Computed values

formula & symmetry & functional & average volume per atom [Å³/atom] & observed \\
\hline
tetragonal Y3HfRh4 & P4/mmm, tetragonal & DFT-r2SCAN & 19.3 & - \\
tetragonal AgCu2SbS4 & I-42m, tetragonal & DFT-HSE06 & 21.2 & - \\
monoclinic AsTe2 & C2, monoclinic & optB86b-vdW & 30.6 & - \\
tetragonal Cu8Ag & I4/mmm, tetragonal & DFT-r2SCAN & 12.1 & - \\
orthorhombic PuFeAl4 & Pmma, orthorhombic & DFT-r2SCAN & 17.1 & - \\
tetragonal Mn2Si & I4/mmm, tetragonal & DFT-r2SCAN & 12.0 & - \\
CaMgGeO4 olivine & - & r2SCAN+U & 12.8 & - \\
hexagonal scandium selenite & P63/m, hexagonal & r2SCAN+rVV10 & 15.2 & volume 15.68 Å³/atom (diffraction) \\
ZrVSi & P4/nmm & DFT-r2SCAN & 16.3 & volume 16.41 Å³/atom (diffraction) \\
tetragonal Ba5Bi2O2 & P4/mmm, tetragonal & DFT-r2SCAN & 34.5 & - \\
monoclinic TaV5C4 & C2/m, monoclinic & DFT-r2SCAN & 10.8 & - \\
orthorhombic Ta5B6 & Cmmm, orthorhombic & DFT-PBEsol & 10.5 & volume 10.61 Å³/atom (diffraction) \\